Calculated properties

compound & symmetry & case & functional & result & experiment \\
\hline
HfZr2SnO8 & C222 & on the lattice of HfZr2TiO8 & HSE06 & computed VBM–CBM gap 6.06 eV & - \\
boron nitride & - & 2D slab, +2.4% uniaxial strain along a shortest lattice vector, other dimensions held & r2SCAN & electron affinity χ 0.82 eV & - \\
Cu2ScN2I & I-4m2 & - & PBEsol & volume per atom 14.0 A^3/atom & - \\
monoclinic NaOH & P21/m & -0.8% uniaxial strain along [001] & PBE & volume per atom 11.1 A^3/atom & unstrained NaOH (P21/m): volume 10.98 Å³/atom (diffraction) \\